1. C49 HfSi₂ (space group Cmcm, No. 63), compare: mixture: RPBE V_RPBE 16.71 Å3/atom, ΔEf (RPBE) -0.522 eV/atom; vs experiment: volume 16.23 Å³/atom (diffraction)
2. ScGe2 (space group Cmcm), compare: mixture: RPBE V_RPBE 19.16 Å3/atom, ΔEf (RPBE) -0.525 eV/atom
3. Co₂Al₂Si (space group P-3m1, No. 164), compare: elements: RPBE V_RPBE 13.27 Å3/atom, ΔEf (RPBE) -0.497 eV/atom
4. ordered Mg₀.₂₅Zn₀.₇₅Te (space group I-42m, No. 121), compare: mixture: RPBE V_RPBE 31.96 Å3/atom, ΔEf (RPBE) -0.586 eV/atom